[r²SCAN] CuIn (space group C2/m, no. 12), Ge_{In} (next to 6 Cu and 6 In), 1/15 substitution: density of electronic states g(E) within roughly 0.4 eV on either side of the Fermi level = 0.246 states/eV per atom
[optB88-vdW] Ti₈CdCu₃ (space group C2/m, no. 12) (remark: doubtful: it includes the strain energy of another functional's geometry): formation enthalpy = -0.08 eV atom⁻¹
[GGA-PBEsol] Au4Cu (space group I4/m), (100) surface, 6.4 Å film: electron work function = 4.97 eV
[GGA-PBEsol] Ti₁₀Sn₇ (space group P-31m, no. 162), Sc_{Ti} (14-fold site), 1/20 substitution: substitutional energy = -0.06 eV
[r2SCAN+SOC] (11-20)-oriented ordered Ga₀.₆Al₀.₄P₀.₄Sb₀.₆ surface (space group R3m, no. 160), 8.3 Å thick film: calculated E_gap = 1.04 eV
[HSE] Cd₂HgS₃ (space group Cm, no. 8), neutral Va_{Cd} (site 2 of 4), 36 atoms per supercell (remark: doubtful: the moment doesn't fit the electron count, so bands are partly filled on this k-mesh): calculated maximum gap around the Fermi energy = 1.507 eV, calculated E_LUMO − E_HOMO = 0.000 eV, total spin moment per cell = 1.25 μB, max. atomic spin moment ms = 0.169 μB
[PBEsol+SOC] NbPt, (100)-oriented film, about 9 Å thick, with tantalum in place of the outermost niobium: electron work function = 4.99 eV
[TASK] (110)-oriented rock salt lead polonide surface, 13.9 Å thick film: CBM depth below vacuum = 3.40 eV
[GGA-PBEsol] LaRh₆Se₈ (space group R-3, no. 148), neutral Va_{Se} (3-fold site), 30-atom cell, chemical potentials of the pure elements: defect formation energy = 2.01 eV
[PBEsol0] TiGeO4 (space group Cm): calculated maximum gap around the Fermi energy = 4.948 eV, calculated E_LUMO − E_HOMO = 4.948 eV
[SCAN+rVV10] HfAlC₂ (space group P4/mmm, no. 123), Zn_{Al}, 1/8 substitution: density of electronic states g(E) within roughly 0.4 eV on either side of the Fermi level = 0.497 states/eV per atom
[r²SCAN] KAg3Te2 (space group C2/m): calculated E_gap = 0.58 eV
[HSE] ordered Mg₀.₂₅Cd₀.₆₂₅Zn₀.₁₂₅S (space group Cm, no. 8), neutral Zn_{Cd} (site 1 of 5), 32 atoms per supercell: calculated maximum gap around the Fermi energy = 2.792 eV, calculated E_LUMO − E_HOMO = 2.792 eV
[r2SCAN+D3(BJ)-ATM] stannite Cu2CdSnS4 (space group I-42m): calculated maximum gap around the Fermi energy = 0.424 eV, calculated E_LUMO − E_HOMO = 0.316 eV [expt.: band gap 1.38 eV]
[HSE] (100)-oriented CsCuF₃ surface (space group P4/mbm, no. 127), 6.4 Å thick film: total magnetic moment per atom = 0.20 μB per atom
[HSE] AgTeCl₃F₃ (space group Fmm2, no. 42): calculated E_gap = 0.00 eV